At the r2SCAN+rVV10 level, NiC₄N₃ [C2/m, no. 12] (treated as non-magnetic) shows a volume of 12.6 Å³ per atom.
At the r2SCAN meta-GGA level, TiMn₆Ge₆ [P6/mmm, no. 191] shows a volume of 13.9 Å³ per atom.
At the r2SCAN meta-GGA level, CeNi₂Si₂ [I4/mmm, no. 139] shows a volume of 15.4 Å³ per atom. Experimentally, it has a volume of 15.49 Å³/atom (diffraction).
According to HSE06+D3, alpha-PdCl₂ has a volume of 22.7 Å³ per atom. In the lab, it shows a volume of 23.33 Å³/atom (diffraction).
According to r2SCAN+rVV10, Hg₂GeTe₄ [I4̄2m, no. 121] has a volume of 32.9 Å³ per atom.
At the r2SCAN meta-GGA level, Li₈O(BO₃)₂ [P1̄, no. 2] shows a volume of 8.4 Å³ per atom.
According to optB88-vdW, SrGe₂Br₆ [R3, no. 146] has a volume of 33.4 Å³ per atom.
At the r2SCAN+U level, ZnNi₂O₃ [P3̄m1, no. 164] shows a volume of 9.3 Å³ per atom.
According to r2SCAN meta-GGA, Na₃NbO₄ [P4̄3m, no. 215] has a volume of 15.8 Å³ per atom. Measurements on Na3NbO4 (C2/m) find a volume of 12.16 Å³/atom (20 K, diffraction).
According to HSE06 hybrid DFT, LiLuSe₂ [P4/mmm, no. 123] has a volume of 21.9 Å³ per atom.
At the r2SCAN+U level, MnFe2GeO6 [R3] shows a volume of 10.3 Å³ per atom.
According to GGA-PBE, Ti4Nb3Ga [P4/mmm] has a volume of 17.0 Å³ per atom.
According to r2SCAN+rVV10, AgCd₂InSe₄ [I4̄, no. 82] has a volume of 28.0 Å³ per atom.
According to r2SCAN meta-GGA, L12 TiCo₃ [Pm3̄m, no. 221] (treated as non-magnetic) has a volume of 11.1 Å³ per atom. In experiments on TiCo3 (Pm-3m), the volume is 11.38 Å³/atom (diffraction).
At the r2SCAN meta-GGA level, Pb3Pa2O8 [P4/mmm] shows a volume of 18.1 Å³ per atom.
According to r2SCAN meta-GGA, KBiHfS₄ [Pmma, no. 51] has a volume of 29.0 Å³ per atom.
According to r2SCAN meta-GGA, SrGa2S4 [Fddd] has a volume of 23.7 Å³ per atom.
At the r2SCAN meta-GGA level, Mg₂Ru₅Sn₃ [I4/m, no. 87] shows a volume of 15.7 Å³ per atom.
At the r2SCAN meta-GGA level, Bi2ZnO6 [P42/mnm] shows a volume of 12.8 Å³ per atom.
According to r2SCAN+rVV10, KBe₄As₃ [P4/mmm, no. 123] has a volume of 17.1 Å³ per atom.
According to r2SCAN meta-GGA, TbCuBe [Imma, no. 74] has a volume of 15.9 Å³ per atom.
At the r2SCAN+rVV10 level, CuZnVSe₄ [I4̄, no. 82] shows a volume of 22.6 Å³ per atom.
At the r2SCAN meta-GGA level, SrNiZn [C2/m, no. 12] shows a volume of 21.5 Å³ per atom.
According to BEEF-vdW, L12 TiNi₃ has a volume of 11.9 Å³ per atom. Experimentally, TiNi3 (P63/mmc) has a volume of 11.67 Å³/atom (diffraction).